Simulation summary

According to r2SCAN, orthorhombic CaSrC2O6 (Pmc21) has an average volume per atom of 12 Å³/atom. Experiment gives CaSrC2O6 (Pmc21) a volume of 12.24 Å³/atom (diffraction).

At the PBE level, NaBiO2 (R-3m) (+3% biaxial strain in the (10-10) plane) shows an average volume per atom of 16 Å³/atom. Experimentally, unstrained NaBiO2 (C2/c) has a volume of 15.60 Å³/atom (diffraction).

At the MACE-MPA-0 (machine-learned potential) level, spinel MgRh2O4 (Fd-3m) shows an average volume per atom of 12 Å³/atom. In experiments on it, the volume is 11.08 Å³/atom (diffraction).

At the SevenNet-0 (machine-learned potential) level, tetragonal V2Ni2N (P4/mmm) shows an average volume per atom of 11 Å³/atom.

At the r2SCAN level, monoclinic Al5BN3P3 (Cm) (at a pressure of 12 GPa) shows an average volume per atom of 12 Å³/atom.

At the SevenNet-0 (machine-learned potential) level, hexagonal BiMn (P63/mmc) shows an average volume per atom of 23 Å³/atom. Experimentally, BiMn (P63/mmc) has a volume of 24.50 Å³/atom (diffraction).

According to PBE, Cu3Cl2Br (Immm) has an average volume per atom of 18 Å³/atom.

According to PBE, tetragonal PdNa2I6 (I4/mmm) has an average volume per atom of 38 Å³/atom.

At the PET-MAD-S 1.6+D3(BJ) (machine-learned potential) level, monoclinic HfCl4 (P2/c) (-1% uniaxial strain parallel to [100]) shows an average volume per atom of 27 Å³/atom. Measurements on unstrained HfCl4 (P2/c) find a volume of 27.35 Å³/atom (diffraction).

At the non-SCC DFTB (tight binding) level, low quartz (SiO2) (at a pressure of 5 GPa) shows an average volume per atom of 11 Å³/atom. As measured, SiO2 (P3221) at ambient pressure has a volume of 12.56 Å³/atom (diffraction).

At the PBE+D3 level, rhombohedral Lu2SbBi (R-3m) shows an average volume per atom of 29 Å³/atom.

According to PET-OMAD-S (machine-learned potential), TiNbN2 (P-6m2) (+1% uniaxial strain along [0001]) has an average volume per atom of 10 Å³/atom.